At the PW91 level, a (100)-oriented surface of ordered Mg₀.₅Zn₀.₅O in Pmn2₁ (6.5-Å-thick slab) shows a conduction band minimum below the vacuum level of 3.3 eV.
According to r²SCAN, a (001)-oriented surface of Ti₂NbN₃ in I4/mmm (19.2-Å-thick slab) has a surface formation energy of 1.5 J/m2.
According to rev-vdW-DF2, a (110)-oriented surface of Sc₂AlN₃ in I4/mmm (11.0-Å-thick slab) has a conduction band minimum below the vacuum level of 3.2 eV.
According to MACE-MPA-0 (machine-learned potential), a (001)-oriented surface of Ru₂Pt in Immm (4.1-Å-thick slab) has a surface formation energy of 3.0 J/m2.
According to MACE-MPA-0+D3(BJ) (machine-learned potential), ScInO3 in R3c has a C44 of 74.11 GPa, a Poisson's ratio (Hill) of 0.311, a longitudinal wave velocity of the polycrystalline aggregate of 6.929 km/s, a polycrystalline transverse sound velocity of 3.628 km/s and a Debye temperature Θ_D from the average sound velocity of 522.1 K.
At the PW91 level, a (001)-oriented surface of Ti₄NbN₅ in Immm (15.2-Å-thick slab) shows a N(E) within ~0.2 eV of E_F of 0.436 states/eV per atom.
According to MACE-MPA-0 (machine-learned potential), ordered Zn₀.₅Cd₀.₅O in P4̄m2 has a cell volume per atom of 15 A^3/atom.
According to PET-MAD-S 1.6 (machine-learned potential), a (112̄0)-oriented surface of Pd₂AuSn₂ in P3m1 (6.7-Å-thick slab) has a surface formation energy of 0.9 J/m2.
At the r²SCAN level, a (112̄0)-oriented surface of ordered Sn₀.₈Ge₀.₂Se₀.₂Te₀.₈ in R3m (6.5-Å-thick slab) shows a conduction band minimum below the vacuum level of 4.1 eV.
At the GGA-PBE level, a (112̄0)-oriented surface of Rb₂PtC₂ in P3̄m1 (11.0-Å-thick slab) shows a conduction band minimum below the vacuum level of 1.3 eV.
According to LDA, substitutional Pb on the Ga site (Pb_Ga) in CuPt-type In₀.₅Ga₀.₅P (+1.5% (0001) biaxial strain ({111} of the parent cubic lattice), 14.3% Pb-doped) has a calculated largest gap near E_F of 0.284 eV and a calculated electronic gap between occupied and empty levels of 0.000 eV. When undoped In0.5Ga0.5P (CuPt-ordered, R3m) is measured, the band gap is 1.85 eV (298 K, ordered alloy, smallest gap observed).
At the r²SCAN+rVV10 level, a (100)-oriented surface of YCo₂Ge₂ in I4/mmm (5.9-Å-thick slab) shows a N(E) within ~0.2 eV of E_F of 0.799 states/eV per atom.
According to LDA, TiMo2Si6 in C222 (remark: doubtful: it includes the strain energy of another functional's geometry) has a heat of formation of -0.5 eV atom⁻¹.
According to PBE+D3(BJ), a nanosheet of rhombohedral antimony(III) selenide in R3̄m (3L) has a conduction band minimum below the vacuum level of 4.9 eV. In experiments on Sb2Se3 (Pnma), the electron affinity is 4.15 eV.
At the r²SCAN level, Ti substituting for Hf in Hf2CO in R-3m (1 in 14) shows a lattice constant a of 3.233 Å, a length of lattice vector c of 16.01 Å, an average distance from the dopant site to its 6 nearest neighbors of 2.286 Å and a change in average atomic volume of -1.050 %.
At the GGA-PBEsol level, a (112̄0)-oriented surface of Cd₂ZnS₃ in P3m1 (6.1-Å-thick slab) shows a conduction band minimum below the vacuum level of 4.1 eV.
At the HSE06 level, Sb4Se3SI4 in Pm (remark: doubtful: it includes the strain energy of another functional's geometry) shows a ΔH_mix relative to SbSeI (Pnma) and SbSI (Pnma) of 1.719 meV atom⁻¹.
According to HSE06, Bi₂SbAsSeTe₅ in Pm (remark: doubtful: it includes the strain energy of another functional's geometry) has a ΔH_mix relative to Bi₂Sb₂SeTe₅ (P2/m) and Bi₂As₂SeTe₅ (P2/m) of -1.536 meV atom⁻¹.
According to HSE03, a sheet of As2Se3 in C2/m (2 layers) has a conduction band minimum below the vacuum level of 4.4 eV.
According to LDA, substitutional vanadium on the W site in ordered W₀.₅Mo₀.₅Te₂ in P3̄m1 (1 of 6 replaced) (remark: doubtful: the moment doesn't fit the electron count, so bands are partly filled on this k-mesh) has a net spin magnetisation per cell of 0.616 μ_B and a maximum atom-resolved spin moment of 0.342 μ_B.
According to r²SCAN+rVV10, ordered In₀.₅Ga₀.₅Te in R3̄m has a calculated bandgap of 0.0 eV.
At the PBE0@PBE level, the (0001) surface of Y2O3 in R-3c (5.0 Å film) shows a calculated bandgap of 4.2 eV. In experiments on bulk Y2O3 (Ia-3), the optical gap is 5.61 eV (polycrystal, Tauc analysis of the UV absorption edge).
According to r²SCAN, substitutional B on the C site (B_C) (next to 4 Ti and 2 W) in WTi₅C₆ in P1̄ (1 of 18 replaced) (remark: doubtful: it includes the strain energy of another functional's geometry) has a ΔE_sub of 0.5 eV.
At the r²SCAN+rVV10 level, Hf₃Ge₃N₄O₆ in Amm2 (remark: doubtful) shows a harmonic mean of the directional hole effective masses of 0.933 m₀.